formula  symmetry  case  measured  theory  remark  result
CeTe3  Cmcm  -  -  SCAN  in its own antiferromagnetic order  magnetic moment 0.00 μB per atom
half-Heusler lithium zinc nitride  -  structure from r2SCAN relaxation  band gap 1.98 eV (photoacoustic spectroscopy)  r2SCAN with independent particles and HSE06's gap, where absorption reaches 1 per μm  -  calculated optical bandgap 1.91 eV
Ti3AlC2  P63/mmc  -  shear modulus 124 GPa (295 K, pulse-echo ultrasound), Young's modulus 297 GPa, Poisson's ratio 0.2 (295 K, pulse-echo ultrasound)  optB86b-vdW  -  G (polycrystalline average) 131 GPa; polycrystalline Young's modulus E 309 GPa; polycrystalline Poisson's ratio ν 0.184; elastic stiffness constant C11 363 GPa; elastic stiffness constant C12 78.4 GPa; elastic stiffness constant C13 73.1 GPa
rock salt silver(I) bromide  -  -  zone-centre TO phonon 79 cm⁻¹ (NaCl type)  PBE0  -  TO phonon wavenumber at the Brillouin zone centre 68.7 cm^-1
AlSb  F-43m  -  formation enthalpy -50.2 kJ/mol, or -0.26 eV/atom (cubic, 298 K)  vdW-DF-cx  -  enthalpy of formation -0.14 eV/atom
antifluorite diberyllium boride  -  -  -  r2SCAN+rVV10  -  energy of cohesion 4.64 eV/atom
C49 zirconium disilicide  -  -  -  revTPSS  -  bulk elastic modulus 135 GPa
NbInSr₂O₆  #14  -  -  r2SCAN+D3  -  enthalpy of formation -2.94 eV/atom
SnVFe₂  #225  -  -  HSEsol  in its own antiferromagnetic order  magnetic moment 0.00 μB per atom
beta-GaS  P63/mmc  on the r2SCAN+rVV10 structure  smallest direct gap 3.1 eV (hexagonal layered)  QSGW  -  calculated Eg^dir 3.61 eV
orthorhombic lanthanum indate  -  -  a = 5.932, b = 8.214, c = 5.718 Å (powder XRD, on the paper's own axes)  HSEsol  -  lattice parameter along the a axis 5.899 Å; unit-cell edge length b 8.159 Å; lattice constant c 5.671 Å
orpiment (diarsenic trisulfide)  -  -  band gap 2.5 eV (monoclinic)  SCAN  -  calculated bandgap energy 2.19 eV
A15 GaMo₃  -  -  a = 4.943 Å (β-W type)  PBEsol  -  lattice parameter along the a axis 4.911 Å
palladium cobaltate delafossite  -  -  a = 2.83, c = 17.743 Å (delafossite)  r2SCAN+U  -  lattice parameter along the a axis 2.829 Å; lattice constant c 17.764 Å
InVO4  Cmcm  on the r2SCAN structure  -  r2SCAN0  -  calculated bandgap energy 5.80 eV
potassium trihydrogen selenite  #60  r2SCAN+rVV10 optimized structure  optical gap 4.9 eV (single crystal, 298 K, approximate value, optical absorption edge)  HSE06  -  calculated Eg^dir 6.08 eV
antifluorite Li2Se  Fm-3m  -  formation enthalpy -442.3 kJ/mol (calorimetry)  r2SCAN  -  enthalpy of formation -1.43 eV/atom
wolframite indium tantalate  #13  -  -  PBE  -  elastic stiffness constant C33 281 GPa; elastic stiffness constant C44 72.6 GPa; elastic stiffness constant C66 61.6 GPa
A15 niobium-germanium  -  -  volume 17.25 Å³/atom (diffraction)  PBE  -  average volume per atom 17.2 A^3/atom
Sn₃HgCs₂Se₈  #19  -  volume 33.20 Å³/atom (293 K, diffraction)  PBE  -  average volume per atom 37.8 A^3/atom
L12-ordered IrMn₃  -  -  -  HSE06  -  average volume per atom 14.9 A^3/atom
rhombohedral perovskite praseodymium aluminate  -  -  -  PBE+D3  -  ε∞ 4.62
α-Al2O3  R-3c  -  bulk modulus 257 GPa (corundum, 298 K, isothermal, K' fixed at 4)  vdW-DF2  -  bulk elastic modulus 219 GPa
VCu₂RbS₄  #40  -  volume 22.71 Å³/atom (293 K, diffraction)  r2SCAN+rVV10  -  average volume per atom 22.1 A^3/atom